Computed values

formula, space group, case, functional, result, expt.
Tl2PtCl6, Fm-3m, -, PET-OMat-S (machine-learned potential), atomic volume 28.5 A^3/atom, volume 25.79 Å³/atom (diffraction)
Bi2AuGa, R3m, at 6 GPa, HSE, frequency of the lowest Γ-point optical mode (negative values denote imaginary frequencies) 15.15 cm-1, -
ordered Cd0.5Hg0.5S, P-4m2, at 8 GPa, AM05, theoretical band gap E_g 0.61 eV, -
ordered Cd0.5Hg0.25Zn0.25S0.25Te0.75, Amm2, -, r2SCAN+SOC, formation energy per atom -0.47 eV per atom, -